- Zn₂PN₃ (Cmc2₁), Se incorporated on the P sublattice, on 1 of 6 sublattice sites: LDA (remark: doubtful) computed widest gap in the density of states around EF 1.440 eV [lab value: Zn2PN3 (Cmc21): optical gap = 3.7 eV (at an unstated temperature, by diffuse reflectance spectroscopy, on a powder)]
- NaRbO (P4/nmm), neutral missing Rb atom, 24-atom supercell: mBEEF total magnetic moment per cell 1 Bohr magnetons, largest single-site spin moment (m_max) 0.164 Bohr magnetons
- SnPdHf (P6₃mc), neutral missing Pd atom, 36-atom supercell, elemental reference states: PBEsol ΔEf 1.96 eV
- MnScSi, (100) film, thickness ≈ 8 Å, indices referred to the ordered cell, Cr substituted for the outermost Mn: r2SCAN WF 3.73 eV
- ZnCu₂RuY₄ (R3̄m), Cd incorporated on the Cu sublattice, on 1 of 8 sublattice sites: mBEEF (remark: doubtful: it includes the strain energy of another functional's geometry) substitutional energy -0.18 eV
- CuBa₂Si₂O₇ (P4̄2₁m), Cl incorporated on the O sublattice (site 1 of 3), on 1 of 28 sublattice sites: r2SCAN computed widest gap in the density of states around EF 1.853 eV, computed occupied-unoccupied gap 0.000 eV
- MnNaK₂Cl₆ (I4/m), neutral K interstitial, 30-atom supercell: r2SCAN largest displacement of a host atom 1.391 Å
- La₂Sr(101̄0) (P3̄m1), 9.8 Å slab: PBEsol (remark: doubtful) density of states N(E) averaged over approximately EF ± 0.2 eV 1.607 states/eV per atom